First-principles data

Calculations on TiSiO4 (I4_1/a) with PBEsol+DMFT yield a calculated electronic band gap of 4.01 eV.
Calculations on Ba3BPO3 (P6_3/mmc) with PBEsol+D3(BJ) yield a calculated electronic band gap of 1.22 eV.
With r²SCAN, we obtain for ordered In0.5Ga0.5S (P3m1) a calculated electronic band gap of 1.49 eV.
Calculations on the hafnium titanium niobium nitride HfTiNbN3 (I4mm) (at 1.5 GPa) with OFR2 yield a calculated electronic band gap of 0.00 eV.
As measured, MgTe (F-43m) has a band gap of 3.6 eV. Calculations on MgTe (F-43m) with GW (G0W0@HSE06) yield a calculated electronic band gap of 4.10 eV.
Calculations on the Y-Pd-Ga compound YPdGa2 (R-3m) with HSEsol yield a calculated electronic band gap of 0.00 eV.
Calculations on the magnesium lanthanum indium nitride MgLa2InN (P4/mmm) with r²SCAN+SOC yield a calculated electronic band gap of 0.00 eV.
With GW (G0W0@r²SCAN), we obtain for ordered Mg0.4Cd0.4Hg0.2Te (R3m) (-2.4% biaxial strain in the (0001) plane) a calculated electronic band gap of 1.48 eV.
Calculations on the strontium platinum silicide SrPtSi3 (Fmm2) with HSE yield a calculated electronic band gap of 0.00 eV.
Experiment gives unstrained RuAsP (phase not stated) an optical gap of 0.8 eV (298 K, approximate, sintered powder, diffuse reflectance). With revPBE0, we obtain for RuAsP (Pmn2_1) (+3% biaxial strain in the (001) plane) a calculated electronic band gap of 1.50 eV.
Calculations on the lanthanum silver telluride LaAgTe (P4/nmm) with HISS yield a calculated electronic band gap of 0.00 eV.
Calculations on ordered Zn0.25Hg0.75S (P-43m) with ωB97X yield a calculated electronic band gap of 5.25 eV.
Calculations on Mo6B2Ge (P312) with HSE yield a calculated electronic band gap of 0.00 eV.
Calculations on InGaPAs (P2221) with TPSS yield a calculated electronic band gap of 0.35 eV.
With HSEsol, we obtain for MgZnSb2O7 (C2) a calculated electronic band gap of 3.62 eV.
Calculations on the Ti-Co-Ir compound Ti3Co2Ir3 (P-62m) (-3.6% uniaxial strain along [0001], other dimensions held) with HISS yield a calculated electronic band gap of 0.00 eV.
Experiment gives unstrained InGaZnO4 (R-3m) a band gap of 3.5 eV (single crystal). Calculations on the indium gallium zinc oxide InGaZnO4 (R3m) (-2% uniaxial strain along [0001]) with HSE yield a calculated electronic band gap of 3.09 eV.
With GGA-PBEsol, we obtain for the Ti-Co compound TiCo7 (Fm-3m) (on the lattice of TiRh7) (remark: doubtful) a calculated electronic band gap of 0.00 eV.
Calculations on the magnesium zirconium oxide MgZrO3 (R-3c) with DD-r²SCANH yield a calculated electronic band gap of 6.72 eV.
Calculations on La3Y3Bi3Te2Se (Cm) (at 2 GPa) with LDA yield a calculated electronic band gap of 0.00 eV.
With LDA, we obtain for VW2CN2 (C2) (at 10 GPa) a calculated electronic band gap of 0.00 eV.
Calculations on the Ba-Pt-Li compound BaPt2Li4 (I4/mmm) with HSE yield a calculated electronic band gap of 0.00 eV.
Calculations on PoO2 (Fm-3m) (+3% biaxial strain in the (001) plane, other dimensions held) with r²SCAN yield a calculated electronic band gap of 1.66 eV.
Calculations on orthorhombic LaTaO4 (+3% biaxial strain in the (100) plane) with DD-RSH-CAM yield a calculated electronic band gap of 6.34 eV.